tetragonal tungsten(VI) oxide (P4/ncc), -1.5% biaxial strain in the (100) plane by PET-OMAD-S (machine-learned potential) → average volume per atom 13.3 Å³ per atom [observed: unstrained WO3 (P4/ncc): volume = 13.74 Å³/atom (diffraction)]
zinc telluride (ZnTe), +1.5% biaxial strain in the (001) plane by GGA-PBE → average volume per atom 29.9 Å³ per atom [observed: unstrained ZnTe (F-43m): volume = 28.22 Å³/atom (diffraction)]